First-principles data

Crystal; Space group; Case; Functional; Remark; Result; experimental value
SnGe; P-3m1; (10-10) surface, 3.7 Å film, hydrogen-capped; revPBE+D3(BJ); -; ionization potential 4.38 eV; -
InLiO; P4/mmm; -; DFT (LDA); -; density of states within about 0.4 eV of the Fermi level 0.158 states/eV per atom; -
NbWS2Te2; Cm; -; r2SCAN+D3(BJ); -; density of states within about 0.2 eV of the Fermi level 0.606 states/eV per atom; -
CuAl3; P-3m1, No. 164; -; DFT-PBEsol; -; "lattice constant a 2.779 Å; lattice constant c 8.791 Å; density 4.080 g/cm³; mean distance to the nearest neighbour 2.639 Å; shortest distance between two atoms 2.592 Å"; -
gamma-GaSe; R3m, No. 160; neutral Ga-on-Se antisite (site 1 of 2), simulation box of 28 atoms; PBE+D3; -; "net spin moment of the cell 1 μB; largest spin moment on one atom 0.272 μB"; -
cubic Laves phase YAl2; -; neutral Y-on-Al antisite, simulation box of 24 atoms; SCAN; -; density of states within about 0.4 eV of the Fermi level 0.512 states/eV per atom; -
NaZn2Ga2; I4/mmm, No. 139; -; DFT (LDA); -; formation energy -0.05 eV per atom; -
AuNiSn; I4/mmm; (001) surface, 12.5 Å film; DFT-r2SCAN; -; work function 4.51 eV; -
Li8S3O; Pm-3m, No. 221; -; DFT-r2SCAN; -; volume 13.4 Å³ per atom; -
FePtNi2; Pmmm, No. 47; (110) facet, d_slab = 4.2 Å; DFT-PBEsol; -; work function 5.23 eV; -
graphite (C); P6_3/mmc, No. 194; neutral C self-interstitial, simulation box of 48 atoms; rev-vdW-DF2; -; largest shift of a host atom 0.763 Å; -
wurtzite GaN; P63mc; (10-10) surface, 5.5 Å film; PET-MAD-S 1.6 (machine-learned potential); -; surface energy 1.68 J/m²; -
cotunnite (PbCl2); -; (010) facet, d_slab = 9.0 Å; HSE06@PBE; -; electron affinity 3.28 eV; -
orthorhombic LiGaS2; -; (010) facet, d_slab = 15.8 Å; DFT-PBEsol; -; ionization potential 6.39 eV; -
WC-type VN; P-6m2, No. 187; C on the N site, 5.56% C substitution; PW91; doubtful; density of states within about 0.4 eV of the Fermi level 0.273 states/eV per atom; -
MoFe2B4; Immm, No. 71; neutral B vacancy defect (9-fold site), pure-element reservoirs, 35-atom supercell; PET-OMat-S (machine-learned potential); -; formation energy 1.11 eV; -
ZrGe; Fm-3m, No. 225; (001) facet, d_slab = 16.2 Å; DFT-PBE; -; density of states within about 0.2 eV of the Fermi level 0.210 states/eV per atom; -
LaTe3; Cmcm, No. 63; two-dimensional (2D) nanosheet, layer count 2; vdW-DF-C09; -; computed band gap 0.00 eV; bulk LaTe3 (Cmcm): band gap = 0 eV (a metal, no gap)
L12 ScAl3; Pm-3m; (111) surface, 9.4 Å film; DFT-r2SCAN; doubtful; density of states within about 0.2 eV of the Fermi level 0.441 states/eV per atom; -
ZrTi3Si8; Amm2; neutral Zr-on-Ti antisite (site 1 of 2), 36-atom cell; DFT-r2SCAN; -; "mean outward shift of the defect site's first shell of neighbours 0.049 Å; largest shift of a host atom 0.071 Å"; -
wolframite-type InNbO4; -; -; DFT-PBEsol; -; computed smallest direct gap 3.393 eV; -
NbPt2Si3; Pmc2_1, No. 26; Ta on the Nb site, site fraction 1/4; DFT-r2SCAN; -; "lattice constant a 3.554 Å; lattice constant b 9.358 Å; lattice constant c 5.518 Å; mean distance from the doped site to its 10 nearest neighbours 2.727 Å; change in volume per atom -0.107 %"; -
TiVO4; Cmmm, No. 65; -; AM05; -; "density of states within about 0.2 eV of the Fermi level 0.469 states/eV per atom; spin polarisation near the Fermi level 96.41 %; largest spin moment on one atom 0.901 μB"; -
Mg2PCl; P3m1, No. 156; (11-20) facet, d_slab = 5.9 Å; DFT-PBE; -; "mean distance to the nearest neighbour 2.481 Å; distance between the film's outermost nuclei 4.916 Å; shortest distance between two atoms 2.447 Å"; -
Sn2S3Se; Cm, No. 8; two-dimensional (2D) nanosheet, 1 ML; DFT (LDA); doubtful: it includes the strain energy of another functional's geometry; formation energy -0.42 eV per atom; -
scotlandite (PbSO3); -; (010) facet, d_slab = 10.6 Å; MACE-MPA-0 (machine-learned potential); -; surface energy 0.23 J/m²; -
ScGaAl2O6; R3, No. 146; -; DFT-PBEsol; -; "computed widest gap near the Fermi level 4.596 eV; computed gap between filled and empty levels 4.596 eV"; -
chalcopyrite CuAlS2; -; (110) facet, d_slab = 9.4 Å; DFT-PBE; -; surface energy 0.49 J/m²; -
ZrTa2Au; Ama2, No. 40; -; PET-MAD-S 1.6 (machine-learned potential); -; formation energy -0.13 eV per atom; -
CuAl2-type AgIn2; -; (101) facet, d_slab = 10.8 Å; PW91; doubtful: it includes the strain energy of another functional's geometry; surface energy 0.45 J/m²; -
InGa2As3; I-4m2; -; DFT-PBE; -; "lattice constant a 4.173 Å; lattice constant c 17.74 Å; density 5.150 g/cm³; mean distance to the nearest neighbour 2.536 Å; shortest distance between two atoms 2.514 Å"; -
shandite-type Rh3Pb2Se2; -; neutral Rh-on-Pb antisite (8-fold site), pure-element reservoirs, 28-atom supercell; MACE-MPA-0 (machine-learned potential); -; formation energy 1.95 eV; -